DFT results

DFT (PBE) gives monoclinic lithium metatitanate (C2/c, No. 15) a calculated minimum direct band gap of 2.561 eV.

HSEsol predicts that monoclinic Sc₂GaAlSe₆ (Cm, No. 8) has a calculated minimum direct band gap of 1.160 eV.

HSE06@PBE predicts that rhombohedral ordered RuGe₀.₂₅Si₀.₇₅ (R3, No. 146) (+2.4% axial strain in the [0001] direction) (remark: doubtful: the step to a band edge, which was taken from another method's bands, may not hold here) has a calculated minimum direct band gap of 0.340 eV.

DFT (PBEsol) gives tetragonal SrPbTi₂O₆ (I4mm, No. 107) a calculated minimum direct band gap of 2.070 eV.

TPSS gives rock-salt rubidium iodide (Fm3̄m, No. 225) (1 GPa) a calculated minimum direct band gap of 4.391 eV. When RbI (rocksalt, Fm-3m) at ambient pressure is measured, the band gap is 6.1 eV.

BLYP gives rhombohedral lithium scandium tetrafluoride (R3̄m, No. 166) a calculated minimum direct band gap of 5.763 eV.

HSE06@PBE gives AlGa3O6 (Cm) (+2% uniaxial strain along [001]) a calculated minimum direct band gap of 4.163 eV. In experiments on Al0.5Ga1.5O3 (alloy, monoclinic beta, C2/m), the band gap is 5.15 eV (film, XPS energy loss onset).

HSE06 hybrid DFT gives orthorhombic calcium chloride (Pnnm, No. 58) a calculated minimum direct band gap of 6.882 eV. As measured, it has a band gap of 10.5 eV (single crystal, XPS and quantum yield).

DFT (PBEsol) gives CsLiSnN2 (P-4m2) a calculated minimum direct band gap of 0.790 eV.

PBE+rVV10L predicts that wurtzite ZnSe (P63mc) (+2% biaxial strain in the (0001) plane) has a calculated minimum direct band gap of 1.240 eV. Measurements on unstrained ZnSe (wurtzite, P63mc) find a band gap of 2.8 eV (0 K, direct).

HSE06+SOC predicts that beta-lead fluoride has a calculated minimum direct band gap of 5.505 eV. As measured, PbF2 (Fm-3m) has a band gap of 5.0 eV (CaF2 type, approximate).

HSEsol gives trigonal ordered Hf₀.₅Zr₀.₅S₂ (P3̄m1, No. 164) (biaxially strained by -0.8% in the (0001) plane) a calculated minimum direct band gap of 2.292 eV.

HSE06@PBE predicts that orthorhombic ordered Na₀.₂₅Rb₀.₇₅H (Pmmm, No. 47) has a calculated minimum direct band gap of 3.339 eV.

B3LYP predicts that diamond (carbon) has a calculated minimum direct band gap of 7.433 eV. Measurements on it find a smallest direct gap of 7.02 eV (diamond, single crystal, 295 K, type IIb, optical).

PBE0@PBE gives La5AlO9 (P3m1) a calculated minimum direct band gap of 4.718 eV.

DFT (PBEsol) predicts that CsCu2Br3 (Cmcm) (+1% uniaxial strain along [010]) has a calculated minimum direct band gap of 1.454 eV. As measured, unstrained CsCu2Br3 (Cmcm) has an optical gap of 3.89 eV (powder, photoluminescence excitation peak at room temperature).

HSE06+D3(BJ) predicts that GaAl3As3Sb (Ima2) has a calculated minimum direct band gap of 1.298 eV.

HSE06@PBE gives cubic zirconium oxysulfide (P2₁3, No. 198) a calculated minimum direct band gap of 4.477 eV.

HSE06@PBE gives tetragonal Cd₂HgS₃ (I4̄m2, No. 119) (biaxially strained by -1% in the (001) plane) (remark: doubtful: the k-mesh, or the interpolation on it, may be too coarse) a calculated minimum direct band gap of 1.386 eV.

DFT (PBEsol) predicts that Mg5Cd3S8 (P-4) (-0.5% uniaxial strain along [100]) has a calculated minimum direct band gap of 2.353 eV.

PBE0@PBE predicts that tetragonal lutetium tantalate (P4̄m2, No. 115) (3 GPa) has a calculated minimum direct band gap of 5.709 eV.

DFT-LDA gives Cd2SiO4 (Pbam) a calculated minimum direct band gap of 0.998 eV.

DFT (PBE) predicts that orthorhombic lanthanum scandate (Pnma, No. 62) has a calculated minimum direct band gap of 3.916 eV. Experimentally, it has a band gap of 6.0 eV (onset of optical conductivity).

DFT (PBEsol) predicts that orthorhombic silica (C222₁, No. 20) (+1% axial strain in the [001] direction) has a calculated minimum direct band gap of 5.558 eV. As measured, unstrained SiO2 (P42/mnm) has an optical gap of 8.75 eV (single crystal, 290 K, optical absorption threshold).